Calculated properties

Task: estimate the GW (G0W0 from HSE06) result for Ge5Si3 [P-43m].
Answer: calculated bandgap 1.15 eV

Task: estimate the r2SCAN+SOC result for Sn2Se5 [C2/m].
Answer: calculated bandgap 1.00 eV

Q: What does HSE06 give for Sc2InAlN4 [R-3m]?
A: The calculated bandgap is 2.54 eV.

Q: What does HSE06 give for InRuLi2 [F-43m]?
A: The calculated bandgap is 0.00 eV.

Q: What does HSE12 give for In2AlMg [F222]?
A: The calculated bandgap is 0.00 eV.

Q: What does HSE03 give for ZrNi2Cu3 [P6/mmm]?
A: The calculated bandgap is 0.00 eV.

Q: What does HSE06 give for AgCuScY [F-43m]?
A: The calculated bandgap is 0.00 eV.

Task: estimate the HSE06 result for In2S3 [Imm2] (+2% uniaxial strain along [100], other dimensions held).
Answer: calculated bandgap 1.88 eV
In the lab, unstrained In2S3 (β, I41/amd) shows a band gap of 2.1 eV (indirect).

Task: estimate the LDA result for AgTiHf2 [P4/mmm].
Answer: calculated bandgap 0.00 eV

Q: What does evGW0@r2SCAN give for Mg2Cd3S2Te3 [Imm2]?
A: The calculated bandgap is 2.16 eV.

Q: What does MS2 give for Zn3HgCd2O6 [P3m1]?
A: The calculated bandgap is 0.00 eV.

Q: What does PBEsol+DMFT give for Sn2AuInNi2 [P-4m2]?
A: The calculated bandgap is 0.00 eV.

Q: What does HSE06 give for CdMgSeS [P1]?
A: The calculated bandgap is 2.44 eV.

Q: What does HISS give for ScNbO4 [C2/m] (on the lattice of AlNbO4)?
A: The calculated bandgap is 6.02 eV.
Measurements on ScNbO4 (P2/c) find an optical gap of 4.8 eV (from a fit with excitons, not a Tauc plot, at room temperature, by diffuse reflectance, on a powder).

Task: estimate the HSE06 result for InCsBr3 [Imm2] (-3% biaxial strain in the (001) plane).
Answer: calculated bandgap 3.58 eV

Task: estimate the LDA result for GeSi2 [I-4m2] (-3% biaxial strain in the (001) plane, other dimensions held).
Answer: calculated bandgap 0.21 eV

Q: What does HSE06 give for V2Cu3Zn [P4/mmm]?
A: The calculated bandgap is 0.00 eV.

Q: What does HISS give for gray As [R-3m] (-2% uniaxial strain along [11-20])?
A: The calculated bandgap is 0.00 eV.
As measured, unstrained As (grey amorphous) has a band gap of 1.2 eV (300 K).

Task: estimate the HSE06+D3(BJ) result for In2Sb2TeS3Se2 [Pm].
Answer: calculated bandgap 1.19 eV

Task: estimate the HSE06 result for Al2InBP4 [R3m] (at 8 GPa).
Answer: calculated bandgap 0.74 eV

Task: estimate the mBEEF result for VW2Mo5 [I4/mmm].
Answer: calculated bandgap 0.00 eV

Task: estimate the LDA result for In2CuPd [P-3m1].
Answer: calculated bandgap 0.00 eV

Q: What does r2SCAN50 give for Sn2GeSSe5 [P3m1] (+3.6% shear strain between [11-20] and [1-100])?
A: The calculated bandgap is 2.48 eV.

Task: estimate the r2SCAN+SOC result for Pd2VNb [P4/mmm] (on the lattice of TaNbPd2).
Answer: calculated bandgap 0.00 eV

Task: estimate the LDA result for Pd3Mg2Ca [P4/mmm].
Answer: calculated bandgap 0.00 eV

Task: estimate the HSE06 result for HgSrF4 [P4/nmm] (2 + 2 superlattice).
Answer: calculated bandgap 3.84 eV

Q: What does LDA give for Sn2Pb2Te2SSe [Cm]?
A: The calculated bandgap is 0.28 eV.

Q: What does PBEsol give for Mg4Hg2SeTe5 [P3m1]?
A: The calculated bandgap is 0.00 eV.

Task: estimate the BEEF-vdW result for Ta5Rh [P4/mmm].
Answer: calculated bandgap 0.00 eV

Q: What does evGW0@r2SCAN give for GaIn2P2Sb [I-4m2] (at 0.5 GPa)?
A: The calculated bandgap is 0.89 eV.

Task: estimate the vdW-DF3-opt1 result for silver aluminum ditelluride (AgAlTe2) [P3m1].
Answer: calculated bandgap 0.00 eV
As measured, AgAlTe2 (chalcopyrite, I-42d) has a band gap of 2.35 eV.

Task: estimate the r2SCAN result for AgLi2NaI4 [I-42m] (-1.5% uniaxial strain along [110]).
Answer: calculated bandgap 3.66 eV